First-principles data

Crystal, Symmetry, Case, Theory, Calculated band gap [eV], expt.
epsilon-InSe, P-6m2, -, PBE0, 1.60, "band gap 1.31 eV (4 K, near-band-edge photoluminescence peak)"
Mg2Na4CS2, P4/mmm, -, DFT-LDA, 0.00, -
Al2GaInN4, Cm, -, HSE06@PBE, 2.73, -
V2AlC MAX phase, P63/mmc, +3% uniaxial strain along [0001], revTPSS, 0.00, "unstrained V2AlC (MAX phase, P63/mmc): band gap 0 eV (a metal, no gap)"
SnZrS2, R-3m, at 2 GPa, LDA (VWN), 0.00, -
cadmium metastannate, C2/m, -, DFT-LDA, 0.64, CdSnO3 (perovskite): band gap 3.0 eV
Al2AsSb, R3m, +0.75% biaxial strain in the (0001) plane, HSE06@PBE, 0.91, -
GeGa2S4, I-4m2, -, DFT-LDA, 0.00, -
CsKAu2, P4/mmm, -, GGA-PBE, 0.27, -
MoTiSe2Te2, P3m1, -, rev-vdW-DF2, 0.00, -
BiAlSc2O6, R3, +2% (0001) biaxial strain, GGA-PBEsol, 2.52, -
PbSi5Ge6, P3m1, uniaxial [0001] strain of -1%, AM05, 0.00, -
scandium oxysulfide, I4/mmm, -, GW (G₀W₀@PBE), 3.29, -
VTaC2, P4/mmm, -, optB86b-vdW, 0.00, -
SnZrSrBaO6, F-43m, +1.2% (001) biaxial strain, HSE06@PBE, 5.91, -
rock-salt NaCl, Fm-3m, -, GW (G₀W₀@PBE), 8.16, "band gap 8.8 eV (single crystal, approximate, from Wannier-Mott exciton series limit)"
AlNiF5, C2/m, -, HSE, 5.96, -
Al4GaP3As2, Imm2, +3% (001) biaxial strain, PBE0@PBE, 2.53, -
Zr3Hf2O10, R-3m, -, DFT-LDA, 3.39, -
NbGaC2, P6_3mc, -, GGA-PBE, 0.37, -
β-quartz beryllium fluoride, -, -, GW (G₀W₀@PBE), 12.70, -
Ti4CaSe8, R-3m, with the lattice vectors of CaTi4S8, GGA-PBE, 0.00, -
Sn5S3Te2, I4/mmm, with the lattice vectors of Pb5S3Te2, GGA-PBE, 0.00, -
tetragonal Mn2Sb, P4/nmm, +3% uniaxial strain along [001], r²SCAN, 0.00, -